Computed values

We ran r²SCAN on SrO2 [Immm] (remark: without LO-TO splitting) and found that its top optical phonon is 882 cm-1. When SrO2 (I4/mmm) is measured, the highest zone-centre phonon is 865 cm⁻¹ (powder, Raman).

When WPt5 [P-62m] (under an applied pressure of 6 GPa) is calculated with r²SCAN (remark: without LO-TO splitting), the top optical phonon is 193 cm-1.

When WO3 [Pm-3m] (+1.2% biaxial strain in the (111) plane) is calculated with PBEsol (remark: without LO-TO splitting), the top optical phonon is 580 cm-1.

We ran r²SCAN on C15 TaV2 [Fd-3m] (remark: without LO-TO splitting) and found that its top optical phonon is 366 cm-1.

We ran r²SCAN on NaLuAs2O7 [C2] (remark: without LO-TO splitting) and found that its top optical phonon is 916 cm-1.

We ran HSE06 on Mg2Cd3Se5 [R-3m] (remark: without LO-TO splitting) and found that its top optical phonon is 300 cm-1.

When GdVO4 [P4/nbm] (-2% uniaxial strain along [110]) is calculated with HSE06 (remark: without LO-TO splitting), the top optical phonon is 852 cm-1. Experiment gives unstrained GdVO4 (I41/a) a highest zone-centre phonon of 830 cm⁻¹ (Raman).

We ran PBEsol on GdCuMnGe2 [I-4m2] (under biaxial strain of -3.6% in the (100) plane) (remark: without LO-TO splitting) and found that its top optical phonon is 293 cm-1.

We ran r²SCAN on AgAcPH [P4/nmm] (+3.6% shear strain between [100] and [001]) (remark: without LO-TO splitting) and found that its top optical phonon is 926 cm-1.

We ran r2SCAN+D3(BJ) on Hf2ZrS4Se2 [Cm] (remark: without LO-TO splitting) and found that its top optical phonon is 315 cm-1.

We ran r²SCAN on Sr2GeSiN4 [I-4] (at the lattice parameters of Ca2GeSiN4) (remark: without LO-TO splitting) and found that its top optical phonon is 953 cm-1.

When VIrCo [P63/mmc] (under biaxial strain of -0.75% in the (0001) plane) is calculated with r²SCAN (remark: without LO-TO splitting), the top optical phonon is 311 cm-1.